Computed values

According to r2SCAN+rVV10, C22H12S4 [P-1] (at 1 GPa) has a cell volume per atom of 10.1 Å³/atom. In the lab, C22H12S4 (P-1) at ambient pressure shows a volume of 10.92 Å³/atom (93 K, diffraction).

At the MACE-MPA-0 (machine-learned potential) level, Hg3Zn5S5Se3 [P3m1] shows a ΔHf of -0.51 eV/atom.

According to DD-r2SCANH, Ge1 Mg2 O4 [I-42d] (ε_biax = +1.5% in the (001) plane) has a calculated energy band gap of 6.95 eV. When Ge1 Mg2 O4 (spinel, Fd-3m) is measured, the optical gap is 5.1 eV (film, spectroscopic ellipsometry).

At the PBE0@PBE level, Ba2 Cl2 P1 Tl1 [P-6m2] (-2.25% uniaxial strain parallel to [1-100]) shows a calculated energy band gap of 1.99 eV.

At the HSE12 level, Al1 Cu3 Nb1 [Cmcm] (+0.75% uniaxial strain parallel to [001]) shows a calculated energy band gap of 0.00 eV.

At the DFT-r2SCAN level, brookite (TiO2) (+3.6% shear deformation between [001] and [100]) shows an electron effective mass m* of 1.37 mₑ. Experimentally, unstrained TiO2 (anatase, I41/amd) has an electron mass of 1 m_e (smallest effective mass, slightly oxygen-deficient).

At the vdW-DF3-opt2 level, H8NC3Cl [P21/c] (+1.2% uniaxial strain parallel to [010]) shows a directionally averaged hole effective mass (harmonic mean) of 3.320 mₑ.

At the SCAN level, Cd3 Hg2 Se4 Te1 [Imm2] (ε_biax = -2% in the (100) plane) shows a calculated energy band gap of 0.00 eV.

According to GFN1-xTB (tight binding), Co1 Si1 [C2/m] has a cell volume per atom of 12.4 Å³/atom.

At the WC level, Cr1 Rb1 Se2 [R-3m] shows a C33 of 85.80 GPa, a C44 of 29.94 GPa, a maximum spin magnetic moment on a single atom of 2.817 μ_B, a magnetocrystalline anisotropy energy (positive for an easy axis) of 0.011 meV per atom, a magnetocrystalline anisotropy energy density (positive for an easy axis) of 0.077 MJ/m³ and an element-resolved orbital moment for the most magnetic element of -0.002 μ_B.

According to DFT (LDA), C10H10Au2Cl2N2Se2 [P-1] has a directionally averaged hole effective mass (harmonic mean) of 3.778 mₑ.

At the WC level, La2 Mg1 O6 V1 [R-3] shows a near-Fermi-level density of states (DOS, window half-width ≈ 0.2 eV) of 0.433 states/eV per atom, a spin polarization near the Fermi level of 100 % and a maximum spin magnetic moment on a single atom of 0.912 μ_B.

According to GW (G₀W₀@r2SCAN), Ge3 Sr1 Te4 [Pm] has a calculated energy band gap of 0.89 eV.

At the DFT-HSE06 level, Hg2 Mg2 Te5 Zn1 [R3m] shows a calculated energy band gap of 0.91 eV.

At the WC level, Mo1 O2 [Pa-3] shows a net magnetic moment μ of 0.61 Bohr magnetons per atom.

At the DFT-r2SCAN level, CuPt-ordered Ga2PAs [R3m] (at 1.5 GPa) shows a lattice constant a of 3.906 angstrom, a length of lattice vector c of 19.14 angstrom, a density of 4.834 g/cm3, an average nearest-neighbour interatomic distance of 2.369 angstrom, a shortest As–neighbor distance in the first coordination shell of 2.410 angstrom and a largest As–ligand distance in the first coordination shell of 2.436 angstrom.

At the SevenNet-0 (machine-learned potential) level, Al8 Cr1 [I4/mmm] shows a ΔHf of -0.09 eV/atom.

According to DFT-r2SCAN, Fe2 O9 Sn1 Sr3 [P-3m1] has a near-Fermi-level density of states (DOS, window half-width ≈ 0.4 eV) of 0.088 states/eV per atom, a spin polarization near the Fermi level of 75.45 % and a maximum spin magnetic moment on a single atom of 3.413 μ_B.

At the DFT-r2SCAN level, In1 N4 Sr8 [R-3m] shows a near-Fermi-level density of states (DOS, window half-width ≈ 0.4 eV) of 0.408 states/eV per atom.

According to rVV10, C4H5N3O2 [P1] (+3% uniaxial strain parallel to [100]) (remark: doubtful) has an electron effective mass m* of 2.47 mₑ.

At the DFT-r2SCAN level, Cu2 O3 S1 [P21/c] (ε_biax = -0.8% in the (010) plane) (remark: doubtful) shows a directionally averaged hole effective mass (harmonic mean) of 5.731 mₑ.

According to DFT-r2SCAN, Co5 Mo1 [Cmmm] has a near-Fermi-level density of states (DOS, window half-width ≈ 0.2 eV) of 0.923 states/eV per atom, a spin polarization near the Fermi level of -30.66 %, an isotropic shear modulus μ (Hill approximation) of 102.5 GPa, an isotropic Young's modulus in the Voigt–Reuss–Hill (VRH) scheme of 264.3 GPa, a maximum spin magnetic moment on a single atom of 1.762 μ_B and a polycrystalline Poisson's ratio ν (Hill average) of 0.289.

At the MACE-MPA-0 (machine-learned potential) level, Al5 Cu1 Fe4 [P4/mmm] shows a cell volume per atom of 11.9 Å³/atom.

According to DFT-HSE06, Ti3 W5 [Im-3m] has a ΔHf of 0.10 eV/atom.

According to DFT-PBEsol, Al2 B2 Cr1 Nb3 [P3m1] (remark: without LO-TO splitting) has a maximum zone-center phonon frequency (no LO-TO splitting) of 675 cm⁻¹.

According to DFT-r2SCAN, Cd2 K2 S1 Se1 Te1 [Cm] (remark: doubtful) has a directionally averaged hole effective mass (harmonic mean) of 0.571 mₑ.

At the r2SCAN+rVV10 level, C5 Fe1 S5 [C2/c] (at 6 GPa) (remark: without LO-TO splitting) shows a maximum zone-center phonon frequency (no LO-TO splitting) of 1437 cm⁻¹.

At the DFT-PBEsol level, ordered Sn0.3Ge0.4Si0.3 [Imm2] shows a ΔHf of 0.09 eV/atom.

According to DFT-PBEsol, Nb3 S8 V1 [P-6m2] has a net magnetic moment μ of 0.07 Bohr magnetons per atom.

At the DFT-HSE06 level, Mg3 Nb6 O11 [P-3m1] (ε_biax = -1.5% in the (0001) plane) shows a calculated lowest direct band-gap energy E_dir of 1.691 eV, a strain energy per atom of 6.977 meV per atom and a mean in-plane normal stress in the tension-positive convention of -6.158 GPa.

At the DFT-PBEsol level, Zr5Mo [Cmmm] (at 16 GPa) shows a cell volume per atom of 18.4 Å³/atom.

According to DFT-r2SCAN, Au4 Pt1 Sr1 [P-6m2] has a calculated energy band gap of 0.00 eV.